DFT (PBEsol) predicts that MoS3 (space group Imma) (+1% biaxial strain in the (001) plane) has an atomic volume of 18.7 A^3/atom.
BLYP gives rock-salt SnTe (space group Fm-3m) (+2% uniaxial strain along [110]) an atomic volume of 36.2 A^3/atom. In experiments on unstrained SnTe (Fm-3m), the volume is 31.55 Å³/atom (diffraction).
DFT (PBEsol) gives Al4InSbP4 (space group Cm) an atomic volume of 22.9 A^3/atom.
DFT (PBEsol) predicts that ZnY2 (space group I4/mcm) has an atomic volume of 25.8 A^3/atom.
hybrid DFT (HSE06) predicts that W2CuNi (space group P4/mmm) has an atomic volume of 13.4 A^3/atom.
WC gives Ba3As2 (space group P-3m1) an atomic volume of 36.8 A^3/atom.
LAK predicts that Ga2BP3 (space group I-4m2) has an atomic volume of 17.7 A^3/atom.
hybrid DFT (HSE06) gives NbWMo2 (space group Imm2) an atomic volume of 16.0 A^3/atom.
PET-MAD-S 1.6+D3(BJ) (machine-learned potential) predicts that SnHf2S6 (space group P-3m1) (at p = 1.5 GPa) has an atomic volume of 21.6 A^3/atom.
DFT (PBEsol) gives Mg3Sc2O6 (space group R3m) an atomic volume of 12.1 A^3/atom.
MACE-MPA-0 (machine-learned potential) gives Al3Ga2InSb6 (space group P3m1) (at p = 1 GPa) an atomic volume of 30.2 A^3/atom.
SOGGA predicts that NiCu2W (space group P4/mmm) has an atomic volume of 12.3 A^3/atom.
DFT (r2SCAN) predicts that Cu3Ni2 (space group P-3m1) has an atomic volume of 12.4 A^3/atom.
PET-OMAD-S (machine-learned potential) predicts that NbZnF6 (space group P312) has an atomic volume of 13.0 A^3/atom.
DFT (r2SCAN) gives AgAuCaGeTe4 (space group I-4) an atomic volume of 34.0 A^3/atom.
DFT (r2SCAN) gives MnPbF6 (space group R-3m) an atomic volume of 12.7 A^3/atom.
AM05 predicts that InZrSc (space group I4mm) has an atomic volume of 22.2 A^3/atom.
PBEsol+D3(BJ) predicts that Be5MgS2Te4 (space group P3m1) ([0001] axis strained uniaxially by +3%) has an atomic volume of 20.6 A^3/atom.
HSE06+D3 predicts that Al2S2ClBr (space group Cm) (+2.4% (010) biaxial strain) has an atomic volume of 27.9 A^3/atom.
DFT (r2SCAN) predicts that Y2S2Te (space group P-3m1) has an atomic volume of 26.6 A^3/atom.
DFT (r2SCAN) gives GaIn4AsP4 (space group Imm2) an atomic volume of 25.1 A^3/atom.
DFT (r2SCAN) gives SnPb3STe3 (space group R3m) ([0001] axis strained uniaxially by -2%) an atomic volume of 31.8 A^3/atom.
PET-MAD-S 1.6 (machine-learned potential) gives Ti2ZnGa5 (space group Cmmm) an atomic volume of 15.4 A^3/atom.
r2SCAN+D3(BJ)-ATM gives Rb2Cs2OBr2 (space group I4/mmm) an atomic volume of 38.2 A^3/atom.
r2SCAN+rVV10 gives Sn3TeSe5 (space group R3) (+1.5% biaxial strain in the (0001) plane) an atomic volume of 27.8 A^3/atom.
DFT (r2SCAN) gives AlB3N2As2 (space group Cmm2) an atomic volume of 10.7 A^3/atom.
revTPSS predicts that PtIr2Ti3 (space group P4/mmm) (+2.4% (001) biaxial strain) has an atomic volume of 15.1 A^3/atom.
r2SCAN+SOC gives HgCd2LaSi (space group I4mm) an atomic volume of 23.2 A^3/atom.
hybrid DFT (HSE06) gives SnZrBa2O6 (space group Fm-3m) (at p = 4 GPa) an atomic volume of 14.0 A^3/atom.
r2SCAN+rVV10 predicts that ordered Sn1.5Si0.5C3 (space group R3m) has an atomic volume of 13.0 A^3/atom.
SevenNet-l3i5+D3(BJ) (machine-learned potential) predicts that VZrBr6 (space group P-31m) has an atomic volume of 29.8 A^3/atom.
DFT (PBEsol) gives Al6P5As (space group Pmm2) an atomic volume of 20.8 A^3/atom.